Computed values

GaAl₅N₆ (P3m1, trigonal) was studied in LDA, where its theoretical band gap equals 3.49 eV.
SrPbCl₄ (R3̄m, rhombohedral) was studied in LDA, where its theoretical band gap equals 3.98 eV.
AgCl (P63mc) was studied in GFN1-xTB (tight binding), where its theoretical band gap equals 2.66 eV. Measurements on AgCl (Fm-3m) find a band gap of 3.2 eV (indirect).
WMo₂VS₈ (Pmm2, orthorhombic) (+4.5% (001) biaxial strain) was studied in GGA-PBEsol, where its theoretical band gap equals 0.00 eV.
Within GGA-PBE, InGa₂As₃ (Imm2, orthorhombic) (+4.5% axial strain along [001] at fixed cross-section) is found to have a theoretical band gap of 0.00 eV.
Within r²SCAN, YTaO4 (P-4m2) (at 2 GPa) is found to have a theoretical band gap of 2.83 eV. Measurements on YTaO4 (phase not stated) at ambient pressure find an optical gap of 5.0 eV (luminescence excitation spectrum).
barium orthoplumbate (I4/mmm, tetragonal) (using the Ba₂HfO₄ cell parameters) was studied in GGA-PBEsol, where its theoretical band gap equals 1.35 eV. Experimentally, unstrained Ba2PbO4 (tetragonal, I4/mmm) has a band gap of 1.7 eV (powder).
Within GGA-PBE, alpha-titanium (P6₃/mmc, hexagonal) (at 4 GPa) is found to have a theoretical band gap of 0.00 eV. In experiments on Ti (P63/mmc) at ambient pressure, the band gap is 0 eV (a metal, no gap).
Li₂TaNbO₆ (R3̄, rhombohedral) ((0001)-plane biaxial strain: +3%, cell clamped out of plane) was studied in HSE06@PBE, where its theoretical band gap equals 4.52 eV.
Within rev-vdW-DF2, InB₃N₄ (Imm2, orthorhombic) (at 3 GPa) is found to have a theoretical band gap of 0.00 eV.
Within GGA-PBE, RuFe3Pb4 (R3) (on the lattice of RuFe3Sn4) is found to have a theoretical band gap of 0.00 eV.
Within GGA-PBE, marcasite-type RuTe2 (Pnnm) (+2.4% uniaxial strain along [100]) is found to have a theoretical band gap of 0.19 eV. Experiment gives unstrained RuTe2 (phase not stated) a band gap of 0.25 eV.